formula; space group; lab value; theory; remark; formation energy [eV per atom]
ordered In0.25Al0.75As0.25Sb0.75; R3m; -; HSE06; doubtful: it includes the strain energy of another functional's geometry; -0.3
AlCo6Ni; P4/mmm; -; HSE06; -; -0.3
Au2GeTe3; Imm2; -; PBEsol; -; 0.0
La2NiLiSn4; Amm2; -; PBEsol; -; -0.7
TaBiCa2O6; Fm-3m; -; vdW-DF-cx; doubtful: it includes the strain energy of another functional's geometry; -2.4
Al2Sc4O; I4/mmm; -; PBEsol; -; -1.1
Sn2Pb2MgTe5; R3m; -; PBEsol; -; -0.4
NbNO5; P4/nmm; -; PBEsol; -; -1.2
CoMo; Pnma; -; r2SCAN; -; 0.2
Zr5AlC6; C2/m; -; PBEsol; -; -0.6
Pd4LiSr2Sb3; P-4m2; -; AM05; doubtful: it includes the strain energy of another functional's geometry; -0.8
ordered Zr2In0.5Ga0.5; C2/m; -; TM; doubtful: it includes the strain energy of another functional's geometry; -0.4
InHf4Ge; Cmmm; -; PBEsol; -; -0.3
Pt6HfY; Amm2; -; r2SCAN; -; -1.1
TiNb6Ga; Amm2; -; SCAN; doubtful: it includes the strain energy of another functional's geometry; -0.1
P2S3 (diphosphorus trisulfide); Pnma; P2S3 (phase not stated): formation enthalpy -80 kJ/mol; LDA; doubtful: it includes the strain energy of another functional's geometry; -0.2
Ti4CrMoNi2; P4/mmm; -; PBEsol; -; -0.3
Mo3S5Te; P3m1; -; HSE06; doubtful: it includes the strain energy of another functional's geometry; -0.5
Zn2Rh4Sc2B; I4/mmm; -; r2SCAN; -; -0.8
NbPbAs; P4/nmm; -; SevenNet-l3i5 (machine-learned potential); -; 0.2
Hf5Ga3; P63/mcm; formation enthalpy -363.2 kJ/mol (298 K, direct synthesis calorimetry); PBEsol; -; -0.5
MgCaGe2P4; I-4; -; r2SCAN; -; -0.5
Y4Po3Te; Pm-3m; -; PBEsol; -; -1.1
Bi2Sc2Rb2Se; I4/mmm; -; PET-OMat-S (machine-learned potential); -; -0.8